## Sc6Zn4CdSi in Cmmm
r²SCAN results
elastic Debye temperature: 379.3 K

## HfAl12 in Fm-3m
GGA-PBEsol results
calculated band gap: 0.00 eV

## Cs4KCuO2Te in P4/mmm
GW (G₀W₀@r²SCAN) results
calculated band gap: 1.78 eV

## CdLa2MnO6 in R-3
HSE results
largest spin moment on one atom: 2.756 μB

## HfZr3Co4Pt4In4 in P-43m, spins parallel
GGA-PBEsol results
net moment: 0.33 μB/atom

## Fe3Si2 in R-3m, -0.75% biaxial strain in the (0001) plane
GGA-PBEsol results
strain normal to the (0001) plane: 0.467 %

## ZrTiO4 in Pmmm
r²SCAN results
volume: 11.7 Å³/atom

## Hf3Cr5 in Cmmm
PET-OMat-S (machine-learned potential) results
energy of formation: 0.20 eV/atom

## MgSc2HfO in P4/mmm
GGA-PBEsol results
volume: 17.3 Å³/atom

## NiPdZn10 in Imm2, +1.5% uniaxial strain along [010]
MACE-MPA-0 (machine-learned potential) results
volume: 14.1 Å³/atom

## In7GaAs4P4 in Pm
r²SCAN results
volume: 26.3 Å³/atom

## CaS2 in Pna2_1
r²SCAN+D3(BJ) results
lattice constant a: 8.463 Å
lattice constant b: 4.337 Å
lattice constant c: 7.277 Å
density: 2.591 g/cm³
mean distance to the nearest neighbour: 2.346 Å
shortest distance from Ca to another atom: 2.812 Å

## ZnSnSe in P3m1
HSE results
calculated band gap: 0.00 eV

## ZrPtPb in F-43m
AM05 results
hole mass (harmonic mean over directions): 0.380 m_e
shear modulus (Hill average): 54.93 GPa
Young's modulus (Hill average): 144.4 GPa
elastic constant C11: 197.6 GPa
elastic constant C12: 96.20 GPa

## Cu2MnSiS3Se in Cm
r²SCAN0 results
largest spin moment on one atom: 4.529 μB

## zinc-blende CuI
r²SCAN results
Poisson's ratio (Hill average): 0.334
longitudinal speed of sound in a polycrystal: 3.379 km/s
transverse speed of sound in a polycrystal: 1.686 km/s
elastic Debye temperature: 187.1 K
observed: longitudinal speed of sound = 2.797 km/s (zincblende, single crystal, 300 K, Hill average of single-crystal constants, ultrasonic pulse), Debye temperature = 165 K (from elastic constants, from the elastic constants measured by Hanson et al.)

## MnFe2SiGe in Pm
PET-OMat-S (machine-learned potential) results
shear modulus (Hill average): 73.31 GPa
Young's modulus (Hill average): 187.3 GPa
highest zone-centre vibration of the computed cell: 404.1 cm⁻¹
energy relative to the P2/m order: 1.181 meV/atom
Poisson's ratio (Hill average): 0.277
longitudinal speed of sound in a polycrystal: 5.849 km/s

## Mo2InGaO8 in Imm2
HSE results
net moment: 0.17 μB/atom

## SnF4 in C2/c
HSE06+D3 results
calculated band gap: 4.85 eV

## SnSTe in F-43m, on the lattice of ReSTe
GGA-PBEsol results
bulk modulus: 120 GPa

## Lu3Ru2Pt in P4/mmm
OFR2 results
density of states within about 0.2 eV of the Fermi level: 0.443 states/eV per atom

## La6Al2NO in Fm-3m, -3% biaxial strain in the (110) plane
r²SCAN results
energy relative to the unstrained cell: 21.67 meV/atom
mean in-plane stress, positive in tension: -4.591 GPa

## Hf2TiSiO8 in Cmm2, -2% biaxial strain in the (001) plane
GGA-PBEsol results
remark: doubtful
mean electron mass: 1.55 m_e

## MnGe in P6/mmm, spins ferromagnetic
WC results
net moment: 0.97 μB/atom
observed: MnGe (B20, P213): saturation moment per atom = 0.95 μB (in a saturating field, 5 K, approximate; field-induced technical saturation above about 13 T, helimagnet, magnetization curves)